DFT results

According to GGA-PBE, cubic Li2Te (space group Fm-3m, No. 225) (4 GPa) has a volume of 20 Å³/atom. Measurements on Li2Te (Fm-3m) at ambient pressure find a volume of 22.93 Å³/atom (diffraction).
At the r²SCAN level, monoclinic Ru2NbZrSi2 (space group Pm, No. 6) (+1% biaxial strain parallel to (010)) shows a volume of 15 Å³/atom.
At the GGA-PBE level, orthorhombic ReCd2C2 (space group Imm2, No. 44) shows a density of states within about 0.2 eV of the Fermi level of 0.386 states/eV per atom.
At the PBE+D3(BJ) level, monoclinic ordered Cd0.5Zn0.5PS3 (space group C2, No. 5) ((001)-plane biaxial strain: +2%, cell clamped out of plane) shows a mean distance to the nearest neighbour of 2.167 Å, a shortest distance from Zn to its first shell of neighbours of 2.580 Å and a longest distance from Zn to its first shell of neighbours of 2.597 Å.
At the PBE+D4 level, AuCu2I3 (space group P3m1) shows a volume of 29 Å³/atom.
At the r²SCAN level, Cu2Sb (space group P4/nmm) (+1.5% biaxial strain in the (001) plane) shows a volume of 16 Å³/atom. Measurements on unstrained Cu2Sb (P4/nmm) find a volume of 16.28 Å³/atom (diffraction).
At the GGA-PBE level, rhombohedral GaScO3 (space group R32, No. 155) shows a mean electron mass of 0.37 m_e.
At the GGA-PBEsol level, AlPO4 (space group I-4) shows a lowest optical phonon at the zone centre (negative if imaginary) of 116.6 cm⁻¹, a mean electronic relative permittivity of 2.171, a long-wavelength refractive index (mean over directions) of 1.473 and a birefringence (extraordinary less ordinary index) of 0.004. Experimentally, AlPO4 (P3221) has an electronic permittivity of 2.32 (in the basal plane, optical value quoted from Weber's handbook). Experimentally, AlPO4 (berlinite, P3121) has a refractive index of 1.524 (mean of ordinary and extraordinary indices, wavelength not clearly stated).
According to r²SCAN, cubic ordered GaP0.25As0.75 (space group P-43m, No. 215) (cell parameters taken from In4PAs3) has a lowest optical phonon at the zone centre (negative if imaginary) of 94.55 cm⁻¹.
At the GGA-PBE level, Nb4FeGeSi2 (space group I4/mcm) shows a largest spin moment on one atom of 2.230 μB.
At the PBEsol+D3(BJ) level, SnO (space group Pmn21) (+1% uniaxial strain along [001], other dimensions held) (remark: doubtful: it relaxed to a cell whose proportions differ from the given one's by over 8%) shows a lowest optical phonon at the zone centre (negative if imaginary) of 83.11 cm⁻¹.
According to GGA-PBEsol, rhombohedral Sb (space group R-3m) (-1% biaxial strain in the (0001) plane) has a lowest optical phonon at the zone centre (negative if imaginary) of 99.73 cm⁻¹.
At the GGA-PBEsol level, 2H-AlCuO2 (+1% biaxial strain parallel to (0001)) shows a lattice constant a of 2.878 Å, a lattice constant c of 11.25 Å, a density of 5.044 g/cm³, a mean distance to the nearest neighbour of 1.869 Å, a shortest distance from Cu to its first shell of neighbours of 1.853 Å and a longest distance from Cu to its first shell of neighbours of 1.853 Å. In experiments on unstrained AlCuO2 (P63/mmc), a = 2.863, c = 11.314 Å. In experiments on unstrained AlCuO2 (delafossite, R-3m), the density is 5.06 g/cm³.
According to rev-vdW-DF2, tetragonal HfGeO4 (space group I4_1/a, No. 88) has a theoretical band gap of 4.3 eV.
According to WC, HfTi3N4 (space group Pm-3m) has a volume of 10 Å³/atom.
According to HSE06, tetragonal SnHfSr2O6 (space group I4/m, No. 87) has a theoretical smallest direct gap of 5.970 eV.
At the MACE-MPA-0 (machine-learned potential) level, rhombohedral Sn2ZnCuO6 (space group R3, No. 146) shows an energy of formation of -1.4 eV/atom.
According to LDA, tetragonal Hf5CN4 (space group I4/m, No. 87) has a volume of 11 Å³/atom.
At the LDA level, rhombohedral SnZn5 (space group R32, No. 155) (5 GPa) shows a volume of 15 Å³/atom.
According to GGA-PBE, tetragonal Cu2PtRh (space group P4/mmm, No. 123) (cell parameters taken from RhPtAl2) has a net moment of 0.2 μB/atom.
According to r²SCAN, K4CoSi2O7 (space group P-1) has a net moment of 0.2 μB/atom.
According to PET-OMat-S (machine-learned potential), orthorhombic Hf2FeKO6 (space group Pmmm, No. 47) has a volume of 15 Å³/atom.
At the r2SCAN+rVV10 level, tetragonal ordered Pb2AlTa0.5Nb0.5O6 (space group I4/mmm, No. 139) shows a hole mass (harmonic mean over directions) of 0.481 m_e, a shear modulus (Hill average) of 114.9 GPa, a Young's modulus (Hill average) of 288.5 GPa, an elastic constant C11 of 358.5 GPa and an elastic constant C12 of 123.9 GPa.
According to PET-OMat-S (machine-learned potential), Fe4CuNi2 (space group R-3m) has an elastic constant C11 of 255.7 GPa, an elastic constant C12 of 132.9 GPa, an elastic constant C13 of 73.40 GPa, an elastic constant C33 of 319.8 GPa and an elastic constant C44 of 22.38 GPa.
At the GGA-PBEsol level, Hf2CoNi3Si4 (space group C222) (-3% uniaxial strain along [100]) shows a longest distance from Co to its first shell of neighbours of 2.228 Å and a mean transverse strain of 0.830 %.
At the WC level, trigonal CuCo5 (space group P-3m1, No. 164) (-1.6% biaxial strain parallel to (0001)) shows a net moment of 1.3 μB/atom.
At the GGA-PBEsol level, monoclinic GeSi2N4 (space group Pm, No. 6) (-1% biaxial strain parallel to (100)) shows a mean electron mass of 0.42 m_e.
At the RPBE level, HfTiO4 (space group I-4m2) (+1% uniaxial strain along [001]) shows an energy relative to the unstrained cell of 0.463 meV/atom and a uniaxial stress, positive in tension of 1.208 GPa.
According to PBE+D3(BJ), trigonal MoSSe (space group P-3m1, No. 164) has an energy of formation of -0.8 eV/atom.
At the GW (G0W0 from PBE) level, cubic diamond (C) (6 GPa) shows a theoretical band gap of 5.4 eV. When C (diamond, Fd-3m) at ambient pressure is measured, the band gap is 5.4 eV (300 K).
At the revPBE level, monoclinic CoFeB2 (space group P2_1/m, No. 11) (under uniaxial strain of +4.5% in the [001] direction, other dimensions fixed) shows a density of states within about 0.2 eV of the Fermi level of 0.640 states/eV per atom, a spin polarisation near the Fermi level of -66.12 % and a largest spin moment on one atom of 1.216 μB.
At the GGA-PBEsol level, Y2O3 (space group R-3c) shows a volume of 14 Å³/atom. As measured, Y2O3 (Ia-3) has a volume of 14.90 Å³/atom (295 K, diffraction).